First-principles data

r2SCAN run on H2MnO2, sheet, +1% biaxial strain in its plane finished: VBM depth below vacuum = 2.21 eV
r2SCAN run on RuCo2PdSi8 (Pmmm) finished: crystallographic density D_x = 5.516 g/cm^3, average nearest-neighbor distance ⟨d_NN⟩ = 2.321 Å, a-axis lattice constant = 3.764 Å, unit-cell parameter b = 5.858 Å, lattice parameter c = 7.509 Å, average Pd-site bond length (8 nearest neighbors) = 2.500 Å
PBE run on Pb3ZrTi2O9 (P4mm), under biaxial strain of +2.25% in the (001) plane, other dimensions fixed finished: calculated minimum direct band gap = 2.693 eV
r2SCAN+rVV10 run on MgSiO3 (R3c) finished: Debye temperature from elastic constants = 1023 K; vs experiment: MgSiO3 (enstatite, Pbca): Debye temperature 731 K (from elastic constants, from room-temperature mean sound velocity)
PBEsol run on AuBiSe2 (P3m1) finished: atomic volume = 28.7 Å³/atom
r2SCAN+D3(BJ) run on Hf2S2SeTe (Cm), shear strain of +2.25% between the [010] and [100] directions (remark: doubtful: the cells may differ in a second way, such as a distortion that only some of them made, so their differences needn't come from the stated change) finished: electronic DOS in a window of about ±0.4 eV centered on the Fermi energy = 0.136 states/eV per atom, E_strain = 0.088 meV atom⁻¹, shearing stress (τ) = 0.291 GPa
PBE+U run on TiO2 (titania) (Fd-3m), -1.2% biaxial strain parallel to (001) finished: atomic volume = 25.5 Å³/atom; vs experiment: unstrained TiO2 (P42/mnm): volume 10.39 Å³/atom (diffraction)
PBE run on NbMoCN (R3m), -2% biaxial strain in the (0001) plane finished: electronic DOS in a window of about ±0.2 eV centered on the Fermi energy = 0.360 states/eV per atom, average Fermi velocity = 5.491 10⁵ m/s, E_strain = 15.55 meV atom⁻¹, ⟨σ_∥⟩ (tension positive) = -11.40 GPa
CHGNet 0.3.0+D3(BJ) (machine-learned potential) run on WSSe (P-3m1), +1.5% uniaxial strain along [11-20], other dimensions held finished: minimum optical phonon frequency ω_min at the Γ point (imaginary modes negative) = 18.86 cm^-1
PBEsol run on MgSnN2 (magnesium tin nitride) (P3m1) finished: atomic volume = 14.1 Å³/atom
SCAN run on GaSb (Pa-3), at 2 GPa (remark: doubtful: it includes the strain energy of another functional's geometry) finished: ΔH relative to R-3m = -279.2 meV atom⁻¹
PBEsol run on MgZnO2 (Pmc21), -2% uniaxial strain along [100] finished: atomic volume = 11.8 Å³/atom
PBE run on CsCrP2Se7 (C2), under uniaxial strain of +1% in the [100] direction finished: maximum distance from Cr to its first-shell neighbors = 2.562 Å, ⟨ε_⊥⟩ = -0.299 %
optB88-vdW run on tetragonal BiOBr (P4/nmm), -0.75% uniaxial strain along [100] finished: E_strain = 0.261 meV atom⁻¹, uniaxial tensile stress (negative in compression) = -0.563 GPa
LDA run on Hf2Ti7 (Amm2), +3% strain along [100], no Poisson relaxation finished: average nearest-neighbor distance ⟨d_NN⟩ = 2.671 Å, shortest Hf nearest-neighbour distance = 2.603 Å, maximum distance from Hf to its first-shell neighbors = 3.086 Å
PET-MAD-S 1.6 (machine-learned potential) run on HfPdSi (Pnma), shear strain of +2.25% between the [001] and [010] directions finished: E_strain = 2.420 meV atom⁻¹, shearing stress (τ) = 2.152 GPa
PBE run on Pd (palladium) (Im-3m) finished: crystallographic density D_x = 11.46 g/cm^3, average nearest-neighbor distance ⟨d_NN⟩ = 2.716 Å, a-axis lattice constant = 3.136 Å, shortest interatomic distance involving Pd = 2.716 Å; vs experiment: Pd (Fm-3m): density 12.02 g/cm³ (at STP)
PBE0@PBE run on InTe (indium monotelluride), 2D slab finished: VBM depth below vacuum = 5.68 eV
PBE0@PBE run on hexagonal lanthana, -3% biaxial strain parallel to (0001) (remark: doubtful: the step to a band edge, which was taken from another method's bands, may not hold here) finished: calculated E_gap = 6.38 eV; vs experiment: unstrained La2O3 (P-3m1): band gap 5.5 eV (optical edge)
PET-MAD-S 1.6 (machine-learned potential) run on ordered In0.5Ga0.5N (Pmc21), +1.5% strain along [010], no Poisson relaxation finished: E_strain = 2.573 meV atom⁻¹, uniaxial tensile stress (negative in compression) = 4.089 GPa
SCAN run on Co3NiSi8 (Pmmm) finished: electronic DOS in a window of about ±0.4 eV centered on the Fermi energy = 0.257 states/eV per atom
PET-MAD-S 1.6 (machine-learned potential) run on Nb2ZrC3 (P-3m1) finished: ΔH_f = -0.83 eV/atom
AM05 run on Ca3Pb (Pm-3m), under uniaxial strain of -1.6% in the [001] direction (remark: doubtful) finished: electronic DOS in a window of about ±0.2 eV centered on the Fermi energy = 0.287 states/eV per atom
PBEsol run on Mg3ZnSi2O8 (R-3m) finished: a-axis lattice constant = 5.761 Å, lattice parameter c = 13.95 Å, crystallographic density D_x = 4.008 g/cm^3, average nearest-neighbor distance ⟨d_NN⟩ = 1.790 Å